Crystal  Space group  Case  Functional  Result  expt.
rhombohedral NiPdMn$_{2}$Sb$_{2}$  R3m, rhombohedral  -  GGA-PBEsol  lattice constant a 4.210 Å; lattice constant c 20.82 Å; volumetric mass density 8.085 g/cm^3; ⟨d$_{NN}$⟩ 2.534 Å; minimum first-shell coordination distance d$_{min}$ of Pd 2.607 Å; longest Pd–X distance (X = first-shell neighbor) 2.681 Å  -
tetragonal Al$_{2}$Co$_{2}$Ir$_{2}$CuHf  P-4m2, tetragonal  under biaxial strain of -3% in the (001) plane  r2SCAN meta-GGA  lattice constant a 4.093 Å; lattice constant c 6.273 Å; volumetric mass density 12.62 g/cm^3; ⟨d$_{NN}$⟩ 2.553 Å; minimum first-shell coordination distance d$_{min}$ of Ir 2.541 Å; longest Ir–X distance (X = first-shell neighbor) 3.285 Å  -
monoclinic Nb$_{2}$PdS$_{6}$  C2/m, monoclinic  P = 1.5 GPa  r2SCAN+D3(BJ)  lattice constant a 11.51 Å; cell length b 3.259 Å; lattice constant c 9.815 Å; volumetric mass density 4.805 g/cm^3; ⟨d$_{NN}$⟩ 2.393 Å; minimum first-shell coordination distance d$_{min}$ of S 2.321 Å  -
monoclinic ordered Zr$_{0.5}$Ti$_{0.5}$Te$_{2}$  P2/m, monoclinic  under biaxial strain of +2.4% in the (100) plane  r2SCAN+D3(BJ)  lattice constant a 6.507 Å; cell length b 3.980 Å; lattice constant c 6.899 Å; volumetric mass density 6.036 g/cm^3; ⟨d$_{NN}$⟩ 2.823 Å; minimum first-shell coordination distance d$_{min}$ of Zr 2.895 Å  Zr0.5Ti0.5Te2 (P2/m): c = 6.55 Å (X-ray diffraction, on the paper's own axes)
trigonal V$_{6}$Ta$_{4}$GeSi  P-3m1, trigonal  -  r2SCAN meta-GGA  lattice constant a 4.946 Å; lattice constant c 8.368 Å; volumetric mass density 10.58 g/cm^3; ⟨d$_{NN}$⟩ 2.592 Å; minimum first-shell coordination distance d$_{min}$ of V 2.397 Å; longest V–X distance (X = first-shell neighbor) 2.574 Å  -
tetragonal RuCoCaSiGe  P4mm, tetragonal  -  r2SCAN meta-GGA  lattice constant a 4.046 Å; lattice constant c 20.09 Å; volumetric mass density 6.074 g/cm^3; ⟨d$_{NN}$⟩ 2.490 Å  -
monoclinic Ge$_{4}$Si$_{5}$C$_{3}$  Cm, monoclinic  P = 4 GPa  r2SCAN meta-GGA  lattice constant a 21.21 Å; cell length b 3.764 Å; lattice constant c 5.380 Å; volumetric mass density 3.633 g/cm^3; ⟨d$_{NN}$⟩ 1.933 Å; relative change in volume ΔV/V$_{0}$ -7.640 %  -
trigonal Fe$_{2}$YO$_{6}$  P-31m, trigonal  -  GGA-PBEsol  lattice constant a 4.846 Å; lattice constant c 4.829 Å; volumetric mass density 5.014 g/cm^3; ⟨d$_{NN}$⟩ 1.892 Å  -
orthorhombic Al$_{8}$Cu$_{3}$Ru  C222, orthorhombic  under biaxial strain of +1.2% in the (010) plane  r2SCAN meta-GGA  lattice constant a 4.960 Å; cell length b 8.332 Å; lattice constant c 8.645 Å; volumetric mass density 4.718 g/cm^3; ⟨d$_{NN}$⟩ 2.525 Å; minimum first-shell coordination distance d$_{min}$ of Cu 2.480 Å  -
Ga4AsSb3  I-42m  -  r2SCAN meta-GGA  lattice constant a 6.019 Å; lattice constant c 12.02 Å; volumetric mass density 5.484 g/cm^3; ⟨d$_{NN}$⟩ 2.546 Å  -
hexagonal Mn$_{2}$Zr$_{3}$SiSn$_{3}$  P6$_{3}$/mcm, hexagonal  -  GGA-PBE  lattice constant a 8.492 Å; lattice constant c 5.707 Å  -
rhombohedral CrCsTe$_{2}$  R3m, rhombohedral  P = 2 GPa  GGA-PBEsol  lattice constant a 4.055 Å; lattice constant c 24.94 Å; volumetric mass density 6.174 g/cm^3; ⟨d$_{NN}$⟩ 2.941 Å; minimum first-shell coordination distance d$_{min}$ of Te 2.717 Å; longest Te–X distance (X = first-shell neighbor) 2.726 Å  -
trigonal ordered Mg$_{0.2}$Hg$_{0.8}$S  P3m1, trigonal  ε_[1-100] = -2%, uniaxial  r2SCAN meta-GGA  lattice constant a 4.115 Å; lattice constant c 34.02 Å; volumetric mass density 6.474 g/cm^3; ⟨d$_{NN}$⟩ 2.531 Å; minimum first-shell coordination distance d$_{min}$ of Mg 2.444 Å; longest Mg–X distance (X = first-shell neighbor) 2.497 Å  -
W2Pt3  P3m1  at 12 GPa  r2SCAN meta-GGA  lattice constant a 2.767 Å; lattice constant c 22.56 Å; volumetric mass density 21.15 g/cm^3; ⟨d$_{NN}$⟩ 2.701 Å; mean W-site bond distance (CN = 12) 2.761 Å  -
trigonal Al$_{2}$Ag$_{6}$Ni$_{3}$Ir  P3m1, trigonal  -  GGA-PBEsol  lattice constant a 4.306 Å; lattice constant c 10.83 Å; volumetric mass density 10.21 g/cm^3; ⟨d$_{NN}$⟩ 2.572 Å  -
monoclinic SnSrCs$_{2}$GeSe$_{4}$  Cm, monoclinic  -  r2SCAN meta-GGA  lattice constant a 18.11 Å; cell length b 4.188 Å; lattice constant c 9.110 Å; volumetric mass density 4.656 g/cm^3; ⟨d$_{NN}$⟩ 2.878 Å; conventional unit-cell parameter β 117.3 degrees  -
tetragonal InCuMg$_{2}$S$_{4}$  I-42m, tetragonal  -  r2SCAN meta-GGA  lattice constant a 5.605 Å; lattice constant c 11.15 Å; volumetric mass density 3.369 g/cm^3; ⟨d$_{NN}$⟩ 2.378 Å  -
Ti2CrN3  I4/mmm  -1.5% biaxial strain in the (001) plane  GGA-PBEsol  lattice constant a 2.910 Å; lattice constant c 12.52 Å; volumetric mass density 5.946 g/cm^3; ⟨d$_{NN}$⟩ 2.024 Å; minimum first-shell coordination distance d$_{min}$ of Ti 1.989 Å; longest Ti–X distance (X = first-shell neighbor) 2.191 Å  -
TiVB2  Pmc21  at 15 GPa  r2SCAN meta-GGA  lattice constant a 2.942 Å; cell length b 4.369 Å; lattice constant c 5.768 Å; volumetric mass density 5.394 g/cm^3; ⟨d$_{NN}$⟩ 2.002 Å; minimum first-shell coordination distance d$_{min}$ of B 1.763 Å  -
trigonal Zn$_{5}$MgS$_{4}$Se$_{2}$  P3m1, trigonal  P = 1 GPa  HSE06 hybrid DFT  lattice constant a 3.904 Å; lattice constant c 19.26 Å; volumetric mass density 4.164 g/cm^3; ⟨d$_{NN}$⟩ 2.373 Å; minimum first-shell coordination distance d$_{min}$ of Mg 2.442 Å; longest Mg–X distance (X = first-shell neighbor) 2.479 Å  -
rhombohedral InSc$_{2}$N  R-3m, rhombohedral  -  r2SCAN meta-GGA  lattice constant a 3.274 Å; lattice constant c 22.23 Å; volumetric mass density 5.279 g/cm^3; ⟨d$_{NN}$⟩ 2.465 Å  -
tetragonal In$_{2}$Pt$_{5}$Sc  I4/mmm, tetragonal  -  r2SCAN meta-GGA  lattice constant a 4.138 Å; lattice constant c 15.63 Å; volumetric mass density 15.50 g/cm^3; ⟨d$_{NN}$⟩ 2.813 Å  -
rhombohedral Ga$_{5}$In$_{2}$As$_{5}$Sb$_{2}$  R3m, rhombohedral  P = 4 GPa  r2SCAN meta-GGA  lattice constant a 4.113 Å; lattice constant c 70.70 Å; volumetric mass density 5.753 g/cm^3; ⟨d$_{NN}$⟩ 2.469 Å; minimum first-shell coordination distance d$_{min}$ of Ga 2.407 Å; longest Ga–X distance (X = first-shell neighbor) 2.587 Å  -
AlTi$_{2}$C MAX phase  P6$_{3}$/mmc, hexagonal  ε_[0001] = -1%, uniaxial  r2SCAN meta-GGA  lattice constant a 3.060 Å; lattice constant c 13.58 Å; volumetric mass density 4.064 g/cm^3; ⟨d$_{NN}$⟩ 2.293 Å; minimum first-shell coordination distance d$_{min}$ of Al 2.865 Å; longest Al–X distance (X = first-shell neighbor) 3.060 Å  unstrained AlTi2C (211 MAX phase, P63/mmc): density 4.1 g/cm³; unstrained AlTi2C (P63/mmc): a = 3.058, c = 13.649 Å (polycrystal)